Crystal  Space group  Case  experiment  Functional  Remark  Result
hexagonal SrTaAsS  P6₃mc  (11-21) slab  -  r2SCAN  -  E_surf 0.73 J m⁻²
hexagonal boron nitride containing substitutional carbon at B(0,1), B(1,2), N(0,1) and N(1,2), oxygen at N(-1,1) and beryllium at B(-1,1) under a strain of (+1%, 0%)  -  -  -  r²SCAN Berry phase and orbital centroids  -  Stark dipole Δμ 4.77 D
Ru: the Ru(0001) surface with 1 O and 2 H added, structure a32b97  -  -  -  Ours   (PBEsol)  -  energy relative to the starting structure -0.26 eV
BaMg2Bi2  P-3m1  -  -  r²SCAN+rVV10  -  energy cost of the most favourable interchange of two atoms of different species 2.99 eV
CoSi2 on Si, type B, doped to 3 × 10²⁰ cm⁻³  -  -  -  Ours   (LDA)  -  interface separation work (W_sep) 3.24 J m⁻²; depth of the electron chemical potential in the slab's own bands 0.00 eV; decimal logarithm of the specific contact resistivity ρc on the n-doped semiconductor -9.02 Ω cm²; base-10 logarithm of the contact resistivity to p-type material -9.08 Ω cm²
monoclinic ZrSnO₄  P2/c  -  -  r2SCAN  -  hydrogenic donor binding energy 57.70 meV; effective donor Bohr radius aD 6.8 Å; static permittivity εs in the screened Coulomb potential of a point charge 18.2
orthorhombic GeS  Pnma  (100) surface  GeS (Pnma): electron affinity 4.11 eV (photoemission ionisation energy minus band gap); GeS (orthorhombic (GeS-type, Pnma)): ionisation energy 5.7 eV (photoemission)  HSE06, with the vacuum from r²SCAN+rVV10  -  ionization energy (HSE06) 5.11 eV; electron affinity (EA) from the HSE06 hybrid functional 3.42 eV
tetragonal Ce₂Cu₂In  P4/mbm  -  -  r2SCAN  -  formation enthalpy -0.31 eV/atom
cubic Pd₃Pb  Pm-3m  (111) slab  -  PBE  -  E_surf 0.97 J m⁻²
tetragonal Hg₂CdZnS₄  I-4  -  -  r²SCAN+rVV10  -  net magnetic moment μ 0.00 Bohr magnetons per atom
tetragonal RbSn₂Cl₅  I4/mcm  -  -  HSE06  -  theoretical band gap 3.78 eV
orthorhombic CuSe₃Br  Pmna  -  CuSe3Br (phase not stated): optical gap 2.0 eV (single crystal, 298 K, approximate value, spectral reflectance)  HSE06+D3  -  theoretical band gap 1.87 eV
Ge with 50% Si, doped with 10^19.85 cm⁻³ Ga, grown at 900 °C  -  -  -  HSE (25% exact exchange in Si, 33% in Ge) defect energies with mass action  -  log₁₀ of the hole density in cm⁻³ 19.85; dopant chemical potential relative to saturation -0.227 eV
monoclinic InGaS₃  Cc  interstitial H atom  -  r²SCAN, against HSE06's band edges  -  Hi donor level below the CBM 0.39 eV; acceptor ionisation energy (EA − EV) 2.69 eV; deepest defect level measured from the nearest band edge 0.39 eV
scheelite-type PbWO4  I41/a  -  -  r²SCAN+rVV10  -  highest hole effective mass in any crystal direction 3.66 m_e; energy separation to the next band at the valence band maximum 0.59 eV; closest approach in energy of the next band to the lowest conduction band in the vicinity of the CBM 0.37 eV; minimum energy spacing between the highest and second-highest valence bands near the band edge 0.17 eV
orthorhombic Er₂MgNi₂  Cmmm  (010) slab  -  RPBE  on the Er side of (010), nearest to Ni  DFT-RPBE N₂ dissociation barrier starting from the gas-phase molecule 0.49 eV; RPBE activation energy for N₂* dissociation 1.22 eV; RPBE transition-state energy for N₂ dissociation 0.49 eV; E_ads(dissociated N₂, adjacent fragments, RPBE) -1.14 eV
rhombohedral La₂Ir₃Ga  R-3m  -  -  r2SCAN  -  atomic volume 19.1 A^3/atom
Ge, doped with 10^20.15 cm⁻³ Ga, grown at 750 °C  -  -  -  HSE (25% exact exchange in Si, 33% in Ge) defect energies in mass action  -  log₁₀ of the hole density in cm⁻³ 20.15; log₁₀(solubility/cm⁻³) 20.60; dopant chemical potential relative to saturation -0.304 eV
Bi impurity in strained Ge(001) under Br (ε = −1.5%, Δμ_Br = −0.45 eV)  -  -  -  Ours   (r²SCAN)  -  surface energy per unit area 0.678 J m⁻²; clearing potential Δμ_clear -0.852 eV; chemical-potential margin to the nearest phase boundary 0.35 eV; segregation energy E_seg -2.35 eV
tetragonal Ho₂NiAuSb₂  P-4m2  (001) slab  -  RPBE  relaxed again to a volume 9% larger than its try's  Ead of C using RPBE 3.76 eV; CH₃ adsorption energy using the revised PBE functional of Hammer, Hansen and Nørskov 0.54 eV; relative adsorption energy Ead(C) − Ead(CH₃) at the RPBE level 3.22 eV
Si: silicon with 1 As and 3 Si added, in charge state +2, structure 86823c  -  -  -  r2SCAN  -  energy relative to the starting structure -0.89 eV
trigonal V₈Al₄C₃N  P-3m1  -  -  r2SCAN  -  net magnetic moment μ 0.00 Bohr magnetons per atom
orthorhombic PtBe  Cmcm  (001) slab  -  PBE  -  work function φ 5.07 eV
tetragonal LuMg₂  P4/nmm  -  -  r2SCAN  -  D_calc 5.00 g/cc; energy relative to competing phases 17 meV per atom; cohesive energy of the solid 2.62 eV/atom; electronic density of states at the Fermi level N(EF) 0.46 per eV per atom
tetragonal AcRuGe  P4/nmm  (001) slab  -  r2SCAN  -  E_surf 0.37 J m⁻²
three-coordinate oxygen vacancy neighboring aluminum in the polar HfO₂ polymorph at a relative chemical potential Δμ(O) of −2 eV  -  -  -  Ours   (r²SCAN, Freysoldt)  -  defect relaxation energy for the first captured electron 1.08 eV; optical trap energy of the first electron 2.58 eV; binding energy 1.17 eV
monoclinic CaGa₄  C2/m  (010) slab, differently terminated  -  r2SCAN  -  E_surf 0.97 J m⁻²
rhombohedral UWO₆  R-3  -  -  HSE06  -  theoretical direct band gap 3.29 eV
CuAlSiSe4  I-4  -  -  r²SCAN+rVV10  -  net magnetic moment μ 0.00 Bohr magnetons per atom
Mg2Pt2SnSi  P21/m  -  -  r²SCAN, for its lowest face  -  E_surf 0.82 J m⁻²; work function 3.76 eV
tetragonal BaMnCuP₂  I-4m2  -  -  r²SCAN+rVV10  -  maximum local magnetic moment 3.60 μ_B; saturation magnetisation μ_0M_s 0.47 T; abs(P(EF)) 99 %; E(lowest non-FM order) − E(FM) 45.6 meV per magnetic atom
Mg2Pt2BiSb  I-42d  -  -  r2SCAN  -  atomic volume 21.7 A^3/atom